Simulation summary

formula	symmetry	system	theory	remark	result	lab value
cubic arsenic (As)	No. 221	-	BLYP	-	theoretical energy band gap 0.00 eV	As (amorphous): band gap 1.18 eV (300 K)
tetragonal aluminum antimonide (AlSb)	No. 119	-	r2SCAN	-	electronic density of states near the Fermi level (within about 0.2 eV) 0.361 states/eV per atom; ⟨vF⟩ 12.07 10⁵ m/s; energy relative to zinc blende 370.1 meV/atom	-
trigonal As1 Bi2 Cl1 Lu2	No. 156	at 1 GPa	r²SCAN+D3(BJ)	-	electronic density of states near the Fermi level (within about 0.4 eV) 0.595 states/eV per atom	-
demicheleite-(Br) (bismuth sulfobromide)	-	-	PBE+D3(BJ)	-	mean atomic volume 26.8 Å³ per atom	volume 26.00 Å³/atom (diffraction)
LuNbO4	Cmmm	at 1.5 GPa	PBEsol	-	a 6.763 Å; b-axis lattice constant 6.935 Å; c 3.173 Å; ρ 7.406 g/cc; mean nearest-neighbour distance 2.002 Å; mean distance d_avg of the 6 nearest atoms from the Lu site 2.164 Å	-
Al2NP	R3m	-0.75% biaxial strain in the (0001) plane	PBE	-	a 3.455 Å; c 17.53 Å; ρ 2.719 g/cc; mean nearest-neighbour distance 2.035 Å; d_min(N–first shell) 1.911 Å; largest N–ligand distance in the first coordination shell 2.064 Å	-
monoclinic ordered AlP0.375As0.625	No. 6	-3.6% uniaxial strain parallel to [001]	PBEsol	-	harmonic average of the effective mass of holes over crystal directions 0.281 m0; ΔE vs. the undeformed cell 11.64 meV/atom; uniaxial stress (+ tensile, − compressive) -4.639 GPa	-
CrMnO4	Cmmm	-1.5% uniaxial strain along [100]	PBE	-	total magnetic moment per atom 0.15 μB per atom	unstrained Mn0.5Cr0.5O2 (alloy, orthorhombically distorted rutile, CaCl2 type, Pnnm): saturation moment per atom 0.107 μB
Zn3InAlO6	R3m	-3% biaxial strain in the (0001) plane	PBEsol	-	strain component in the direction normal to (0001) 2.553 %	-
monoclinic Al1 Ga2 Li3 S3 Se3	No. 8	at the lattice parameters of In3AlGa2S3Se3	r²SCAN+D3(BJ)	-	theoretical lowest direct band-gap energy E_dir 1.611 eV	-
Ga3P2Sb	P3m1	-	PBEsol	-	ρ 4.771 g/cc; mean nearest-neighbour distance 2.396 Å; a 4.005 Å; c 9.844 Å; mean distance d_avg of the 4 nearest atoms from the P site 2.403 Å	-
orthorhombic Cd1 Hg2 Mg1 Te4	No. 25	uniaxial ε_[001] = +1.5%, ε⊥ = 0	r2SCAN	-	mean nearest-neighbour distance 2.833 Å; d_min(Hg–first shell) 2.858 Å; largest Hg–ligand distance in the first coordination shell 2.868 Å	-
CsCl-type AgLi	No. 221	-	PBEsol	-	electronic density of states near the Fermi level (within about 0.2 eV) 0.298 states/eV per atom; ⟨vF⟩ 9.110 10⁵ m/s	-
NiAs-type SnCu	-	-1.5% uniaxial strain parallel to [0001]	PET-OMat-S (machine-learned potential)	-	mean atomic volume 19.3 Å³ per atom	unstrained SnCu (P63/mmc): volume 19.33 Å³/atom (diffraction)
Sn	Pm-3m	-	r2SCAN	-	mean atomic volume 28.6 Å³ per atom	Sn (I41/amd): volume 27.06 Å³/atom (298 K, diffraction)
ordered In0.375Ga0.625Se	-	2D sheet, in-plane εxx = εyy = +1%	HSE06@PBE	-	electron affinity χ 3.66 eV	-
orthorhombic Al4 Nb1 Ti1	No. 38	-	PBE	-	mean atomic volume 16.1 Å³ per atom	-
cinnabar-type mercury(II) oxide	-	-	PBE+D3(BJ)	-	theoretical energy band gap 1.20 eV	HgO (montroydite, Pnma): band gap 1.9 eV
GaS	R-3m	-	LDA	-	shear modulus (VRH average) 23.96 GPa; Young's modulus (Voigt–Reuss–Hill average) 59.19 GPa; C11 114.3 GPa; C12 30.79 GPa; C13 12.38 GPa	-
Nb1 S6 W2	-	2D sheet, uniaxial ε = +1.2% along the shortest lattice translation	LDA	-	in-plane transverse strain -0.269 %	-
cubic barium fluoride	No. 225	+1.6% uniaxial strain parallel to [111]	PBE	-	ρ 4.766 g/cc; largest Ba–ligand distance in the first coordination shell 2.733 Å; avg. transverse strain εT -0.483 %	unstrained BaF2 (cubic, Fm-3m): density 4.83 g/cm³ (298 K)
hexagonal Cu5 Ta1	No. 182	-	LDA	doubtful: the average over energy may be far from the value at the Fermi level itself, and can even change the other way	electronic density of states near the Fermi level (within about 0.4 eV) 0.555 states/eV per atom	-
rutile hafnia	No. 136	-	SCAN	-	mean atomic volume 12.3 Å³ per atom	HfO2 (P21/c): volume 11.53 Å³/atom (diffraction)
hexagonal zirconium nitride (ZrN)	No. 194	-	LDA	doubtful	⟨vF⟩ 4.740 10⁵ m/s	-